Calculated properties

K2Pt(SeO3)2 (C2/m, monoclinic); r2SCAN+rVV10; principal component of the electric field gradient at the potassium site 1.98 ×10²¹ V/m²; EFG asymmetry parameter η at the K site 0.39; magnitude of C_Q(K) 2.88 MHz; K NQR frequency ν_NQR (highest line) 1.48 MHz; principal component of the electric field gradient at the selenium site -35.7 ×10²¹ V/m²; EFG asymmetry parameter η at the Se site 0.00
C10H10Cl2N6O (P-1, triclinic); r2SCAN+rVV10; d_NN(C–Cl) 1.73 Å
NaFe2O3 (P21/m, monoclinic); r2SCAN+U; atomic volume 11 Å³ per atom [measured: NaFe2O3 (P-3m1): volume = 10.42 Å³/atom (diffraction)]
C13H15N3O2 (P-1); r2SCAN+rVV10; enthalpy of formation -0.2 eV atom⁻¹
RhPt2Al4 (R-3m, rhombohedral); r2SCAN meta-GGA; unscreened Drude plasma energy 4.85 eV; minimum unscreened ħω_p over polarizations 3.58 eV; lowest-energy plasmon 20.37 eV; Q_LSP (−ε′/ε″) at 633 nm 0.05; opaque-surface solar absorptance α_sol 44 %; visible transmittance T_vis at a film thickness of 10 nm 25 %
KNOF2 (Pnma); r2SCAN meta-GGA; mean atoms-in-molecules (AIM) charge on K 0.90 e; mean atoms-in-molecules (AIM) charge on N 0.86 e; mean atoms-in-molecules (AIM) charge on O -0.41 e; mean atoms-in-molecules (AIM) charge on F -0.67 e
Th2FeB10 (Pbam, orthorhombic), 57Fe Mössbauer spectroscopy; r2SCAN meta-GGA; Fe isomer shift δ (vs. α-Fe) -0.04 mm/s; Fe quadrupole splitting 0.47 mm/s; principal component of the electric field gradient at the iron site 2.67 ×10²¹ V/m²; EFG asymmetry parameter η at the Fe site 0.53
Sr2Mg6AgZn (R-3m); r2SCAN meta-GGA; shear modulus G 20.7 GPa; elastic modulus 51.5 GPa; Poisson ratio 0.25; calculated density 2.97 g/cc; bulk modulus 33.8 GPa; universal anisotropy index (5G_V/G_R + K_V/K_R − 6) 1.3